Calculated properties

Mn2Mo3O8 (space group P63mc) | AM05 | magnetic moment per atom: 0.00 Bohr magnetons per atom
inverse spinel cupric ferrite (space group Imma) | hybrid DFT (HSE06) | magnetic moment per atom: 0.14 Bohr magnetons per atom [expt.: CuFe2O4 (phase not stated): saturation moment per atom 0.186 μB (0 K, annealed at 360 °C)]
V (space group Im-3m) | optB88-vdW | magnetic moment per atom: 0.00 Bohr magnetons per atom
Ce15B8N25 (space group R-3c) | DFT (r2SCAN) | magnetic moment per atom: 0.19 Bohr magnetons per atom
triclinic CuWO4 (space group P-1) | r²SCANh (remark: in its own antiferromagnetic order) | magnetic moment per atom: 0.00 Bohr magnetons per atom
L21 Mn2VGa | vdW-DF-cx | magnetic moment per atom: 0.49 Bohr magnetons per atom [expt.: saturation moment per atom 0.415 μB (L2_1)]
VCo3 (space group P63/mmc) | rVV10 | magnetic moment per atom: 0.00 Bohr magnetons per atom
terbium iron garnet (TbIG) | r²SCANh (remark: 4f moments left out) | magnetic moment per atom: 0.25 Bohr magnetons per atom [expt.: saturation moment per atom 0.91 μB (garnet, 0 K)]
TiFe (space group Pm-3m) | r²SCAN+D3 | magnetic moment per atom: 0.00 Bohr magnetons per atom
β1-trinickel silicide | vdW-DF-cx | magnetic moment per atom: 0.00 Bohr magnetons per atom
stannite copper cobalt tin sulphide | r²SCANh (remark: in its own antiferromagnetic order) | magnetic moment per atom: 0.00 Bohr magnetons per atom
TiAu2 (space group I4/mmm) | B3LYP (remark: in its own antiferromagnetic order) | magnetic moment per atom: 0.00 Bohr magnetons per atom
Na2Ti2As2O (space group I4/mmm) | PBE+D3 (remark: in its own antiferromagnetic order) | magnetic moment per atom: 0.00 Bohr magnetons per atom
rock-salt cerium(III) nitride | r²SCAN0 (remark: in its own antiferromagnetic order) | magnetic moment per atom: 0.00 Bohr magnetons per atom
chromite (FeCr2O4) | B3LYP (remark: in its own antiferromagnetic order) | magnetic moment per atom: 0.00 Bohr magnetons per atom [expt.: saturation moment per atom 0.12 μB (spinel, 4.2 K, at 10 kOe)]
CsCeCdSe3 (space group Cmcm) | SCAN (remark: in its own antiferromagnetic order) | magnetic moment per atom: 0.00 Bohr magnetons per atom
B2 TiCo (space group Pm-3m) | revPBE | magnetic moment per atom: 0.45 Bohr magnetons per atom
lawrencite (iron dichloride) (space group R-3m) | HSE06+D3 (remark: D3 may have made this false; in its own antiferromagnetic order) | magnetic moment per atom: 0.00 Bohr magnetons per atom [expt.: saturation moment per atom 1.467 μB (single crystal, in a saturating field, 4.2 K, saturation magnetisation above the metamagnetic transition)]
D8m Cr5Si3 | revPBE | magnetic moment per atom: 0.00 Bohr magnetons per atom
zircon gadolinium orthovanadate | RPBE (remark: in its own antiferromagnetic order) | magnetic moment per atom: 0.00 Bohr magnetons per atom
columbium | PBE+D3 | magnetic moment per atom: 0.00 Bohr magnetons per atom
diiron arsenide (space group P4/nmm) | RPBE (remark: in its own antiferromagnetic order) | magnetic moment per atom: 0.00 Bohr magnetons per atom
h-holmium manganite | r²SCAN0 (remark: 4f moments left out) | magnetic moment per atom: 0.27 Bohr magnetons per atom
Pt2B (space group P63/mmc) | SCAN | magnetic moment per atom: 0.00 Bohr magnetons per atom
rubidium cobalt trifluoride (space group Pm-3m) | r²SCANh (remark: in its own antiferromagnetic order) | magnetic moment per atom: 0.00 Bohr magnetons per atom
Mn4Nb2O9 (space group P-3c1) | PBE+U (remark: in its own antiferromagnetic order) | magnetic moment per atom: 0.00 Bohr magnetons per atom
alpha-manganous sulfide (space group Fm-3m) | revPBE+D3 (remark: D3 may have made this false; in its own antiferromagnetic order) | magnetic moment per atom: 0.00 Bohr magnetons per atom
rock-salt VN (space group Fm-3m) | revPBE (remark: in its own antiferromagnetic order) | magnetic moment per atom: 0.00 Bohr magnetons per atom
D022 TaPd3 | rev-vdW-DF2 | magnetic moment per atom: 0.00 Bohr magnetons per atom
alpha-lithium iridate (space group C2/m) | vdW-DF3-opt2 | magnetic moment per atom: 0.16 Bohr magnetons per atom
hexagonal vanadium diboride | r²SCAN+rVV10 | magnetic moment per atom: 0.00 Bohr magnetons per atom
Heusler Ru2MnSi | SCAN (remark: in its own antiferromagnetic order) | magnetic moment per atom: 0.00 Bohr magnetons per atom